Calculated properties

Hf₂CP (R3m, no. 160) was studied in SevenNet-0 (machine-learned potential), where its elastic tensor component C44 equals 11.02 GPa, its Poisson's ratio (Hill) equals 0.412, its isotropic aggregate VP equals 4.224 km/s, its shear sound speed (polycrystalline) equals 1.631 km/s and its Debye temperature (elastic) equals 205.2 K.
Within PBEsol, L12 scandium trialuminide is found to have a B0 of 92 GPa. In the lab, it shows a bulk modulus of 91.5 GPa (L12 ordered cubic, 298 K).